First-principles data

Compound & Space group & System & Functional & Computed band gap [eV] & measured \\
\hline
monoclinic Cu2Al2SeS3 & C2 & - & DD-RSH-CAM with spin-orbit coupling & 3.60 & - \\
tetragonal CaNiSiN & P4/nmm & - & DFT (r2SCAN) & 0.00 & - \\
tetragonal ordered InSb0.5P0.5 & I-42d & - & r2SCAN+rVV10 & 0.46 & - \\
TiBr & Fm-3m & no spin & DFT (r2SCAN) & 0.00 & - \\
triclinic Ti16Sn3MoO40 & P1 & - & hybrid DFT (HSE06) & 1.60 & - \\
monoclinic Bi3O4Cl & C2/c & - & hybrid DFT (HSE06) & 3.61 & optical gap 2.79 eV (powder, indirect) \\
monoclinic La4Ti5Si4O22 & C2/m & - & r2SCAN+U & 0.54 & - \\
triclinic Mg8Cd8OTe8Se7 & P1 & - & HSEsol & 1.28 & - \\
cubic GdCu6O8I & Fm-3m & - & r2SCAN+U & 0.00 & - \\
cubic ordered GaAs0.75P0.25 & P-43m & - & hybrid DFT (HSE06) & 1.66 & GaAs0.75P0.25 (alloy, F-43m): band gap 1.72 eV (film, photoluminescence) \\
tetragonal Sr8Al11NbO24Se2 & P-4 & - & hybrid DFT (HSE06) & 1.91 & - \\
orthorhombic CaB2C6 & Amm2 & - & hybrid DFT (HSE06) & 0.94 & - \\
orthorhombic Ba3SnO & Imma & - & hybrid DFT (HSE06) & 0.00 & - \\
crednerite CuMnO2 & - & - & r2SCANh & 1.69 & - \\
orthorhombic K2MgS2 & Ibam & - & hybrid DFT (HSE06) & 3.90 & - \\
monoclinic Ag2HgSnSeS3 & Cm & - & hybrid DFT (HSE06) & 0.80 & - \\
In2SnTe & P-4m2 & - & DFT (r2SCAN) & 0.00 & - \\
cotunnite HfO2 & Pnma & - & evGW0 & 5.54 & HfO2 (monoclinic, P21/c): band gap 5.7 eV \\
monoclinic Cu2HgSnTeSe3 & Cm & - & r2SCANh & 0.24 & - \\
monoclinic Sc8ReAu2 & C2/m & - & DFT (r2SCAN) & 0.00 & - \\
rhombohedral KYTe2 & R-3m & - & hybrid DFT (HSE06) & 1.97 & - \\
Ag3VO4 & C2/c & - & HSEsol & 2.11 & - \\
monoclinic LiZnGaSe3 & Cm & - & r2SCAN+rVV10 & 1.91 & - \\
tetragonal CaRu2B2 & I4/mmm & - & DFT-PBEsol & 0.00 & - \\
ScNb3(PO4)6 & R3 & - & hybrid DFT (HSE06) & 4.62 & - \\
orthorhombic Sc16Mo7SeO48 & Fmmm & - & r2SCANh & 2.94 & - \\
tetragonal Ag2BeSnTe4 & I-4 & - & r2SCAN+rVV10 & 0.65 & - \\
orthorhombic ordered Mg0.5Zn0.5Se & Pmn21 & - & G0W0 with spin-orbit coupling & 3.38 & - \\
orthorhombic Rh2InSn2 & Pmmn & non-spin-polarized & DFT (r2SCAN) & 0.00 & - \\
2H-CuScO2 & - & - & hybrid DFT (HSE06) & 3.67 & CuScO2 (phase not stated): optical gap 3.3 eV \\
Ti6ZnSn & P-6m2 & - & DFT-PBEsol & 0.00 & - \\
monoclinic BiIn2AsS6 & Cm & - & DD-RSH-CAM with spin-orbit coupling & 1.54 & - \\